Within GGA-PBEsol, Al5Pt4Rh [P4/mmm] is found to have a formation energy from the elements of -0.96 eV atom⁻¹. SnAuLa [P63mc] (+2% isotropic strain within the (0001) plane) was studied in vdW-DF, where its E_strain equals 8.264 meV/atom and its mean in-plane normal stress in the tension-positive convention equals 2.291 GPa. Bi4As2SeS3 [Cm] was studied in r²SCAN, where its mean nearest-neighbor distance dNN(S) equals 2.605 Å and its mean nearest-neighbor distance dNN(Se) equals 2.681 Å. Within GGA-PBEsol, NbTi2Sb [P4/mmm] is found to have a bulk modulus K of 140 GPa. Within HSE, Ba2MgB2O6 [C2/m] (on the lattice of Sr2MgB2O6) is found to have a calculated band gap of 7.01 eV. Au3N (gold(I) nitride) [Pm-3m] was studied in HSE, where its formation energy from the elements equals 0.87 eV atom⁻¹. GaAl3P2Sb2 [P-4m2] (+2% uniaxial strain along [001]) was studied in MS-B86bl, where its atomic volume equals 25.1 Å³/atom. Within PET-OMat-S (machine-learned potential), AgCo2BO4 [I-42m] (remark: not the ground state) is found to have an atomic volume of 10.7 Å³/atom. Within HSE, YLiS2 [P3m1] is found to have a calculated band gap of 3.59 eV. cubic titanium(IV) sulfide [Fd-3m] was studied in LDA, where its isotropic shear modulus μ (Hill approximation) equals 32.83 GPa, its VRH-averaged elastic modulus E equals 83.03 GPa, its elastic constant C11 equals 89.52 GPa, its elastic constant C12 equals 43.32 GPa, its elastic constant C44 equals 41.56 GPa and its νH equals 0.264. zircon-type lanthanum vanadate was studied in PBEsol0, where its calculated band gap equals 5.29 eV. In the lab, LaVO4 (monoclinic monazite, P21/c) shows a band gap of 3.5 eV (powder). CuAsTe [Pmn21] was studied in r²SCAN+rVV10 (remark: doubtful: it includes the strain energy of another functional's geometry), where its formation energy from the elements equals 0.05 eV atom⁻¹. Within HSE, CuPdYMg [F-43m] is found to have a calculated band gap of 0.00 eV. Within r²SCAN, Ca2LiPSe [P4/mmm] is found to have an electron band mass of 0.25 m₀. Pb2Hg2Te3Se [Fmm2] was studied in LDA (remark: doubtful: it includes the strain energy of another functional's geometry), where its ΔE_mix vs. P-4m2 HgPbSe2 and P-4m2 HgPbTe2 equals -0.543 meV/atom. Within r²SCAN, MgZr2ScN [P4/mmm] (remark: without LO-TO splitting) is found to have an ω_max(Γ) of 515 1/cm. Within r²SCAN, Bi2Sr3BaO [Immm] is found to have an electron band mass of 0.24 m₀. MgZn2Ge3 [Cmmm] was studied in r²SCAN, where its formation energy from the elements equals 0.20 eV atom⁻¹. magnesium metasilicate post-perovskite [Cmcm] (-2% strain applied along the [010] axis) was studied in SCAN+rVV10, where its calculated band gap equals 6.18 eV. Experimentally, unstrained MgSiO3 (enstatite, Pbca) has a band gap of 8.8 eV (300 K, normal-incidence specular reflectance). YScIn2N4 [P4mm] was studied in SevenNet-l3i5+D3(BJ) (machine-learned potential), where its elastic constant C44 equals 94.42 GPa, its νH equals 0.272, its polycrystalline longitudinal sound velocity equals 6.803 km/s, its transverse acoustic velocity vT in polycrystalline form equals 3.805 km/s and its θD from the mean sound velocity equals 537.4 K. Ta6Ge2P [P-62m] was studied in GGA-PBEsol, where its calculated band gap equals 0.00 eV. Within LDA, BiK3Te4 [I-43m] (cell parameters taken from K3SbTe4) is found to have a calculated band gap of 0.00 eV. Within rVV10, GaCuNiSr [R3m] is found to have a calculated band gap of 0.00 eV. Cs2N3Br [P4/mbm] was studied in HSE, where its calculated band gap equals 5.19 eV.